KNbO3 (space group Amm2) / r2SCAN / density: 4.59 g/cm³ / energy above competing phases: -65 meV/atom / cohesive energy: 5.94 eV/atom [expt.: density 4.621 g/cm³ (orthorhombic, single crystal)]
AlCo₂Ge₂ (space group P-3m1) / r²SCAN+rVV10 / density: 7.39 g/cm³ / energy above competing phases: 49 meV/atom / cohesive energy: 4.59 eV/atom / states at Fermi level: 0.30 per eV per atom
Ba2YAlO5 (space group P21/m) / r2SCAN / density: 5.41 g/cm³ / energy above competing phases: -5 meV/atom / cohesive energy: 6.24 eV/atom
Zr₆Mg₂CN₇ (space group Fm-3m) / r2SCAN / density: 6.19 g/cm³ / energy above competing phases: -11 meV/atom / cohesive energy: 6.62 eV/atom / states at Fermi level: 0.14 per eV per atom
NiWB₂ (space group Pmma) / r2SCAN / density: 11.83 g/cm³ / energy above competing phases: 138 meV/atom / cohesive energy: 6.48 eV/atom / states at Fermi level: 0.31 per eV per atom
wurtzite GaP (space group P63mc) / r2SCAN / density: 4.13 g/cm³ / energy above competing phases: 10 meV/atom / cohesive energy: 3.63 eV/atom [expt.: GaP (F-43m): cohesive energy 3.61 eV per atom (with the zero-point energy taken out); GaP (cubic -43m, F-43m): density 4130 kg/m³]
GeV₂O₄ (space group Fd-3m) / r²SCAN+U / density: 5.29 g/cm³ / energy above competing phases: 76 meV/atom
ZnAl3GeN5 (space group C2221) / r2SCAN / density: 4.46 g/cm³ / cohesive energy: 5.09 eV/atom
TaScN₂ (space group P6₃/mmc) / r2SCAN / density: 9.83 g/cm³ / energy above competing phases: -77 meV/atom / cohesive energy: 7.26 eV/atom / states at Fermi level: 0.01 per eV per atom
SnZn₂LiO₄ (space group I-42m) / r2SCAN / density: 5.27 g/cm³ / energy above competing phases: 171 meV/atom / cohesive energy: 3.96 eV/atom / states at Fermi level: 0.22 per eV per atom
Sc₂Lu₂C₃ (space group I2₁3) / r2SCAN / density: 7.70 g/cm³ / energy above competing phases: 16 meV/atom / cohesive energy: 6.21 eV/atom
CSe₂ (space group I-42d) / r²SCAN+rVV10 / density: 4.98 g/cm³ / energy above competing phases: 709 meV/atom / cohesive energy: 3.66 eV/atom
AlZn₂AsSe₂ (space group Cmc2₁) / r²SCAN+rVV10 / density: 4.79 g/cm³ / energy above competing phases: 15 meV/atom / cohesive energy: 3.34 eV/atom
TaNb2N4 (space group P4/mmm) / PBEsol / density: 9.06 g/cm³ / states at Fermi level: 0.25 per eV per atom
HgRa (space group Cmcm) / r2SCAN / density: 8.58 g/cm³ / cohesive energy: 1.45 eV/atom / states at Fermi level: 0.718 per eV per atom
Tl2SrSb4Si4O20 (space group P-31m) / rev-vdW-DF2 / density: 4.77 g/cm³
Pt₃Zr₃Sc₂ (space group P6₃/mcm) / PBEsol / density: 10.36 g/cm³ / states at Fermi level: 0.94 per eV per atom
Nb₄HfBa₃O₁₅ (space group P4bm) / r2SCAN / density: 6.14 g/cm³ / energy above competing phases: 25 meV/atom / cohesive energy: 6.73 eV/atom
TaTi₂MgLiC₂O₃ (space group R3m) / r2SCAN / density: 6.32 g/cm³ / energy above competing phases: 53 meV/atom / cohesive energy: 6.49 eV/atom / states at Fermi level: 0.15 per eV per atom
PtS₂ (space group R-3m) / r²SCAN+D4 / density: 7.18 g/cm³ / energy above competing phases: 7 meV/atom [expt.: PtS2 (hexagonal, P-3m1): density 7.66 g/cm³ (powder)]
Co4SiO8 (space group F-43m) / r²SCAN+U / density: 5.38 g/cm³
Ti₂AlO₄N (space group Cmcm) / r2SCAN / density: 3.83 g/cm³ / energy above competing phases: 76 meV/atom / cohesive energy: 6.53 eV/atom
Mn3Co (space group Immm) / r2SCAN / density: 7.18 g/cm³ / energy above competing phases: 46 meV/atom / cohesive energy: 3.73 eV/atom / states at Fermi level: 0.49 per eV per atom
Au₁₂Re₃WTa₈ (space group P4mm) / r2SCAN / density: 18.28 g/cm³ / energy above competing phases: 42 meV/atom / cohesive energy: 5.79 eV/atom / states at Fermi level: 0.32 per eV per atom